First-principles data

- TlDySe<sub>2</sub> in R-3m: hybrid DFT (HSE06) formation energy -1.6 eV per atom
- NbFe in R-3m: DFT (r2SCAN) volume 15 Å³/atom
- KMgPO<sub>4</sub>·6H<sub>2</sub>O in Pmn2<sub>1</sub>: the RPA on the volume (on r2SCAN's orbitals) V<sub>RPA</sub> 9.35 Å³/atom [observed: volume 9.47 Å³/atom (diffraction)]
- RuO<sub>3</sub> in P6<sub>3</sub>22: r2SCAN+rVV10 crystal density 5.97 g/cm^3, energy relative to the most stable decomposition products 71 meV/atom, cohesive energy E<sub>c</sub> 4.67 eV per atom, density of states at the Fermi level 0.31 per eV per atom
- YCo2Si2 in I4/mmm: a learned potential, quasi-harmonic to first order, on a structure that the potential relaxed and DFT didn't α<sub>c</sub> (300 K, MLIP) 7.1 ×10⁻⁶ K⁻¹
- (111)-oriented C15 CaAl<sub>2</sub> surface in Fd-3m: DFT (r2SCAN) E<sub>surf</sub> 1.0 J m⁻²
- NiGeO<sub>2</sub> in P2<sub>1</sub>: r2SCAN+U crystal density 4.37 g/cm^3, energy relative to the most stable decomposition products 290 meV/atom
- (102)-oriented stannite Cu<sub>2</sub>ZnSiTe<sub>4</sub> surface in I-42m: DFT (r2SCAN) E<sub>surf</sub> 0.4 J m⁻²
- CaNi2Al in P63/mmc: r2SCAN+rVV10 formation energy -0.3 eV per atom
- (100)-oriented NaCl-type SrS surface: r2SCAN+rVV10 IP 4.8 eV
- TiNiSb in F-43m: DFT (r2SCAN) net spin moment 0.0 μB/atom
- ordered BeTe<sub>0.5</sub>S<sub>0.5</sub> in I-42d: r2SCAN+rVV10 computed minimum direct band gap 2.56 eV